hexagonal HfSSe [No. 186] by DD-RSH-CAM -> calculated lowest direct bandgap 2.546 eV
rhombohedral Hf2GaN [No. 166] by PET-OMat-S (machine-learned potential) -> Hill shear modulus 77.98 GPa, VRH-averaged elastic modulus E 199.6 GPa, single-crystal elastic constant C11 267.2 GPa, single-crystal elastic constant C12 80.08 GPa, single-crystal elastic constant C13 96.32 GPa, single-crystal elastic constant C33 280.7 GPa
monoclinic TaCdI4 [No. 12] by optB88-vdW (remark: doubtful: the cells may be in different spin or electronic states, so their differences needn't come from the stated change) -> average volume per atom 35.0 Å³/atom
cubic Sc3CuO [No. 221] by r²SCAN -> average volume per atom 16.1 Å³/atom
tetragonal Ti2Pt2NiCuAl2 [No. 115] by LDA -> N(E) within ~0.2 eV of E_F 0.646 states/eV per atom
tetragonal Hf2ZrC2N [No. 107] by HSE06 -> calculated energy gap 0.00 eV
monoclinic V2TaNbC4 [No. 10] by PET-OMat-S (machine-learned potential) -> bulk modulus B_0 281 GPa
cubic NaSrBi [No. 216] by PET-MAD-S 1.6 (machine-learned potential) (remark: without LO-TO splitting) -> highest-frequency Γ mode without LO–TO splitting 137 cm-1
rutile SnO2 [No. 136], pressurized to 15 GPa by PBEsol -> average volume per atom 11.4 Å³/atom; vs observed: SnO2 (P42/mnm) at ambient pressure: volume 11.92 Å³/atom (diffraction)
rhombohedral Ag2InBiCl6 [No. 146] by r²SCAN -> reciprocal of the direction-averaged inverse hole effective mass 1.368 mₑ
orthorhombic Ba2SrO3 [No. 71], [010] axis strained uniaxially by -1.5% by DD-r²SCANH -> calculated lowest direct bandgap 4.472 eV
2H-SnS2 [P-3m1], -1% uniaxial strain along [1-100] by r²SCAN+D3(BJ) -> lattice parameter along the a axis 3.633 angstrom, unit-cell edge length c 5.963 angstrom, theoretical density 4.426 g/cm^3, mean NN distance 2.555 angstrom, shortest S nearest-neighbour distance 2.555 angstrom, maximum first-shell bond length around sulfur 2.570 angstrom; vs observed: unstrained SnS2 (CdI2 type, P-3m1): a = 3.639, c = 5.884 Å; unstrained SnS2 (hexagonal, P-3m1): density 4.5 g/cm³
orthorhombic Ga3P2As [No. 31] by LDA -> formation enthalpy -0.36 eV atom⁻¹
trigonal Hf2PtS4Se2 [No. 156] by rVV10 (remark: without LO-TO splitting) -> highest-frequency Γ mode without LO–TO splitting 310 cm-1
YPbGe [Pm] by r²SCAN -> average volume per atom 25.1 Å³/atom
HfWSe2Te2 [P-6m2] by r²SCAN+rVV10 -> bulk modulus B_0 35 GPa